Computed values

Crystal  Space group  experimental value  Theory  Remark  Result
Na2USnTe4  P2/m  -  r2SCAN+rVV10  -  m$_e$*[010] 2.4 m_e; electron effective mass along [001] 3.5 m_e
orthorhombic Sc$_5$Sn$_2$Sb$_2$  Cmce  -  DFT-r2SCAN  -  DOS at E$_F$ 0.57 per eV per atom
SiSe2  Cmc21  SiSe2 (Ibam): volume 28.28 Å³/atom (diffraction)  r2SCAN+rVV10  -  volume per atom 25.5 Å^3/atom
Y2Pd9Pt  P4/mmm  -  DFT-r2SCAN  -  DOS at E$_F$ 0.70 per eV per atom
tetragonal Rb$_2$CdSnTe$_4$  I-42m  -  r2SCAN+rVV10  -  bulk/shear modulus ratio 1.64; longitudinal wave velocity 2.63 km/s; transverse elastic wave velocity v$_t$ 1.53 km/s; average acoustic velocity 1.69 km/s; T$_{Debye}$ 153 K; minimum lattice contribution to the thermal conductivity 0.29 W/(m K)
orthorhombic BaTb$_2$S$_4$  Pnma  -  r2SCAN+rVV10  -  elastic constant C$_{44}$ 42.5 GPa; elastic constant C$_{55}$ 28.9 GPa; elastic constant C$_{66}$ 36.0 GPa
orthorhombic Mo$_5$FeRh$_6$  Immm  -  DFT-r2SCAN  -  magnetic moment per atom 0.00 Bohr magnetons per atom
CeAg₂LiCl₈  P2/m, monoclinic  -  DFT-HSE06  -  computed E$_g$ 0.26 eV
orthorhombic CuMnSn$_2$Te$_5$  Cmc2$_1$  -  r2SCAN+rVV10  -  Sn 5p electron count per atom (filled states) 2.0; Te 5s electron count per atom (filled states) 1.8; centre of gravity of the occupied Te 5s states with respect to the Fermi energy -11.26 eV; Te 5p electron count per atom (filled states) 4.4; centre of gravity of the occupied Te 5p states with respect to the Fermi energy -2.76 eV
hexagonal Sc$_4$CuC$_2$Bi  P-6m2  -  DFT-r2SCAN  -  avg. Im ε$_{inter}$ for λ from 800 to 2500 nm 20
tetragonal Cu$_2$WTe$_4$  P-42m  -  r2SCAN+rVV10  -  conduction-band effective mass parallel to the ab plane 1.3 m_e; electron effective mass along [001] 0.70 m_e
rhombohedral MgTi$_2$Fe$_8$Ga  R3m  -  DFT-r2SCAN  -  smallest iron–iron separation d$_{min}$ 2.38 Å; distance between the nearest titanium and iron atoms 2.77 Å; distance between the nearest iron and gallium atoms 2.80 Å; distance between the nearest magnesium and iron atoms 2.82 Å
tetragonal LaPd$_3$B  P4mm  -  DFT-r2SCAN  -  absorption cross section per unit volume of a small sphere in water from 400 to 700 nm 16 μm²/μm³; absorption cross section per unit volume of a small sphere in water from 700 to 1350 nm 4.5 μm²/μm³
tetragonal Ta$_4$MoC$_4$  I4/m  -  DFT-r2SCAN  -  Re ε$_r$ at 633 nm wavelength 3.4; imaginary part of the dielectric constant at a wavelength of 633 nm 23
hexagonal CaCu$_4$Ga$_6$  P-6m2  -  DFT-r2SCAN  -  spectral width of the indefinite-permittivity range 0.00 eV; avg. Im ε$_{inter}$ for λ from 800 to 2500 nm 66
Y2TaCo2  Immm  -  DFT-r2SCAN  -  elastic constant C$_{11}$ 120 GPa; elastic constant C$_{12}$ 111 GPa; elastic constant C$_{13}$ 68.9 GPa; elastic constant C$_{22}$ 156 GPa; elastic constant C$_{23}$ 47.2 GPa; elastic constant C$_{33}$ 150 GPa
monoclinic Rb$_2$Gd$_4$Cu$_4$S$_9$  C2/m  -  DFT-r2SCAN  -  maximum sphere-projected spin moment 6.95 μB
Ra2YRuO6  Fm-3m  -  r2SCAN shifted to the HSE06 gap  -  α$_{direct}$ at λ = 589 nm 0.00 per μm; theoretical maximum power conversion efficiency of a 0.5 μm thick solar cell from direct absorption 7.4 %
rhombohedral MnCo$_2$NiGa$_4$  R-3m  -  DFT-r2SCAN  -  ρ × λ (worst axis) 14.8 ×10⁻¹⁶ Ω m²; degree of spin polarization of the current 78 %
tetragonal Cu$_2$MnSb  P4/mmm  -  DFT-r2SCAN  metallic, and in good metals electrons carry most of the heat  bulk/shear modulus ratio 2.51; longitudinal wave velocity 4.24 km/s; transverse elastic wave velocity v$_t$ 2.16 km/s; average acoustic velocity 2.43 km/s; T$_{Debye}$ 292 K; minimum lattice contribution to the thermal conductivity 0.78 W/(m K)
tetragonal Sr$_2$Au$_4$Al$_3$Sn  P-4m2  -  DFT-r2SCAN  -  spectral width of the indefinite-permittivity range 0.00 eV; avg. Im ε$_{inter}$ for λ from 800 to 2500 nm 44
tetragonal Ba$_3$Ca$_{12}$Mg  P4/mmm  -  DFT-r2SCAN  -  DOS at E$_F$ 1.11 per eV per atom
tetragonal SrCo$_2$P$_2$N  I4/mmm  -  DFT-r2SCAN  -  Re ε$_r$ at 633 nm wavelength 3.8; imaginary part of the dielectric constant at a wavelength of 633 nm 7.5
monoclinic KCaCuCl$_4$  P2$_1$/m  -  r2SCAN+rVV10  -  hole mass along the b-axis 1.6 m_e; hole effective mass m$_h$* at 5° from [100] 18 m_e